First-principles data

## LiAlVN$_3$ (space group Cc)
r2SCAN meta-GGA results
formation energy per atom: -1.18 eV atom⁻¹

## CsIrO$_4$ (space group Pnma)
r2SCAN meta-GGA results
volume per atom: 20.1 Å³ per atom

## Cs$_2$ScGaS$_4$ (space group C2)
HSE06 hybrid DFT results
calculated minimum direct band gap: 3.92 eV
ρ: 3.10 g cm⁻³
formation energy ΔE$_{cp}$ relative to the most competing phases: 41 meV per atom

## CeNb$_2$O$_6$ (space group Cmmm)
r²SCAN+U results
ρ: 5.67 g cm⁻³
formation energy ΔE$_{cp}$ relative to the most competing phases: 35 meV per atom
total DOS at the Fermi energy: 0.15 per eV per atom

## LuAu$_2$ (space group I4/mmm)
r2SCAN meta-GGA results
formation energy per atom: -0.92 eV atom⁻¹

## NbNI (space group R$\bar{3}$m)
r²SCAN+rVV10 results
volume per atom: 19.6 Å³ per atom

## Ni$_5$SnAsP$_3$ (space group Cmc2$_1$), no spin
r2SCAN meta-GGA results
formation energy per atom: -0.38 eV atom⁻¹

## Ba2PaHfO6 (space group Fm-3m)
GGA-PBE results
maximum local moment m$_{max}$: 0.67 μ_B
magnetization: 0.07 T
absolute spin polarisation at the Fermi level: 87 %
ferromagnetic stabilization energy relative to the lowest competing magnetic order: 3 meV per magnetic atom

## BeCo$_2$O$_4$ (space group Pnma)
r²SCAN+U results
ρ: 5.58 g cm⁻³
formation energy ΔE$_{cp}$ relative to the most competing phases: 8 meV per atom

## CsTiI$_3$ (space group C2/m)
r²SCAN+U results
formation energy per atom: -1.35 eV atom⁻¹

## YHfPO2 (space group P3m1)
GGA-PBE results
calculated minimum direct band gap: 1.40 eV

## Zr$_8$Mo$_4$O$_{15}$(O$_2$)(PO$_4$)$_8$ (space group P1)
r²SCAN+U results
net spin moment: 0.00 μ_B/atom

## BaPdF6 (space group R-3m)
r2SCAN meta-GGA results
volume per atom: 14.5 Å³ per atom

## ZrF4 (space group P21/c)
r2SCAN meta-GGA results
net spin moment: 0.00 μ_B/atom

## RbFe$_2$P$_2$ (space group I4/mmm)
r²SCAN+rVV10 results
net spin moment: 0.00 μ_B/atom

## rubidium hexafluorotantalate(V) (RbTaF$_6$) (space group Fm$\bar{3}$m)
HSE06 hybrid DFT results
formation energy per atom: -3.41 eV atom⁻¹

## BaBiO2I (space group Cmcm)
r²SCANh results
volume per atom: 25.4 Å³ per atom
lab value: volume 24.69 Å³/atom (diffraction)

## 3R-NbSe2 (space group R3m)
vdW-DF-cx results
ρ: 6.51 g cm⁻³
formation energy ΔE$_{cp}$ relative to the most competing phases: 6 meV per atom
total DOS at the Fermi energy: 0.93 per eV per atom
lab value: NbSe2 (hexagonal, P63/mmc): density 6.3 g/cm³ (298 K)

## Li$_5$AuBi$_2$ (space group I$\bar{4}$2d)
r²SCAN+rVV10 results
volume per atom: 18.6 Å³ per atom

## CsGdSnS$_4$ (space group P2$_1$)
r²SCAN+rVV10 results
ρ: 4.36 g cm⁻³
formation energy ΔE$_{cp}$ relative to the most competing phases: 16 meV per atom
E$_{coh}$ per atom: 4.43 eV atom⁻¹

## pyrolusite (manganese(IV) oxide)
r²SCAN+U results
ρ: 5.21 g cm⁻³
formation energy ΔE$_{cp}$ relative to the most competing phases: -71 meV per atom
lab value: density 5.026 g/cm³ (rutile)

## RbIr2Si2 (space group I4/mmm)
r2SCAN meta-GGA results
K$_0$: 46 GPa

## LiMnN (space group P4/nmm)
r²SCAN+rVV10 results
formation energy per atom: -0.57 eV atom⁻¹

## nickel dihydroxide (Ni(OH)$_2$) (space group R$\bar{3}$m)
r²SCAN+rVV10 results
net spin moment: 0.00 μ_B/atom

## Ba$_2$FeSbO$_6$ (space group P3m1)
r2SCAN meta-GGA results
formation energy per atom: -2.34 eV atom⁻¹

## lithium tetrafluoroberyllate (Li$_2$BeF$_4$) (space group Fd$\bar{3}$m)
r²SCAN+rVV10 results
ρ: 2.89 g cm⁻³
formation energy ΔE$_{cp}$ relative to the most competing phases: 0 meV per atom
E$_{coh}$ per atom: 4.86 eV atom⁻¹

## Ti2NiBe3 (space group R-3m)
r2SCAN meta-GGA results
calculated E$_g$: 0.00 eV

## LaZn$_2$Al$_2$ (space group I4/mmm)
GGA-PBE results
formation energy per atom: -0.46 eV atom⁻¹

## NiMnAl$_2$O$_6$ (space group R3)
r²SCAN+U results
formation energy per atom: -2.50 eV atom⁻¹

## Rb$_4$K$_2$Xe$_3$Te$_3$ (space group I4/mmm)
r2SCAN meta-GGA results
volume per atom: 42.6 Å³ per atom

## Ag2BaSiS4 (space group I-42m)
HSE06 hybrid DFT results
volume per atom: 23.3 Å³ per atom

## CsMn2FeSe4 (space group P2)
HSE06 hybrid DFT results
calculated minimum direct band gap: 2.27 eV